First-principles data

Within HSE06, selenium-site antimony (SbSe) in Zn3BeSe4 (space group P-43m) (substituted fraction x = 1/16) is found to have a calculated widest gap in the density of states around E_F of 2.273 eV and a calculated highest occupied to lowest unoccupied eigenvalue gap of 0.000 eV.
HgCu2SiSe2Te2 (space group Fmm2) was studied in HSE06, where its calculated widest gap in the density of states around E_F equals 0.736 eV and its calculated highest occupied to lowest unoccupied eigenvalue gap equals 0.736 eV.
Within HSE06, boron-site indium (InB) in w-boron nitride (space group P63mc) (substituted fraction x = 1/36) is found to have a calculated widest gap in the density of states around E_F of 6.317 eV and a calculated highest occupied to lowest unoccupied eigenvalue gap of 6.317 eV. Experimentally, undoped BN (phase not stated) has a band gap of 6.4 eV (300 K, indirect).
SnSe5 (space group C2/m) was studied in mBJ, where its calculated widest gap in the density of states around E_F equals 0.669 eV and its calculated highest occupied to lowest unoccupied eigenvalue gap equals 0.669 eV.
Within DD-PBE0, BZO (space group I4/mcm) is found to have a calculated widest gap in the density of states around E_F of 5.205 eV and a calculated highest occupied to lowest unoccupied eigenvalue gap of 5.205 eV. As measured, BaZrO3 (perovskite, Pm-3m) has a band gap of 5.0 eV (powder, optical spectroscopy).
Ga8P7As (space group Fmm2) was studied in revPBE0, where its calculated widest gap in the density of states around E_F equals 2.984 eV and its calculated highest occupied to lowest unoccupied eigenvalue gap equals 2.984 eV.
Lanthanum-site tantalum (TaLa) (site 1 of 2) in W2La2O9 (space group P-1) (substituted fraction x = 1/4) was studied in HSE06, where its calculated widest gap in the density of states around E_F equals 3.954 eV and its calculated highest occupied to lowest unoccupied eigenvalue gap equals 0.611 eV.
Aluminum-site tantalum (TaAl) in orthorhombic perovskite scandium aluminate (x_Ta = 12.5%) was studied in HSE06, where its calculated widest gap in the density of states around E_F equals 4.131 eV, its calculated highest occupied to lowest unoccupied eigenvalue gap equals 1.746 eV, its total spin moment per cell equals 2 Bohr magnetons and its highest spin moment of any atom equals 0.713 Bohr magnetons.
Within HSE12, a sheet of CaTlI3 is found to have a calculated widest gap in the density of states around E_F of 4.421 eV and a calculated highest occupied to lowest unoccupied eigenvalue gap of 4.421 eV.
Within LDA, oxygen-site sulfur (SO) (4-fold site) in PdMg2O4 (space group Cmmm) (x_S = 12.5%) is found to have a calculated widest gap in the density of states around E_F of 1.065 eV and a calculated highest occupied to lowest unoccupied eigenvalue gap of 1.065 eV.
Gallium-site bismuth (BiGa) in rock-salt gallium(III) nitride (substituted fraction x = 1/27) was studied in HSE06, where its calculated widest gap in the density of states around E_F equals 1.877 eV and its calculated highest occupied to lowest unoccupied eigenvalue gap equals 1.877 eV. When undoped GaN (P63mc) is measured, the band gap is 3.39 eV (300 K).
Within HSE06, As substituting for O (5-fold site) in Cs3ReO4 (space group Imm2) (6.25% As) (remark: doubtful) is found to have a calculated widest gap in the density of states around E_F of 1.349 eV.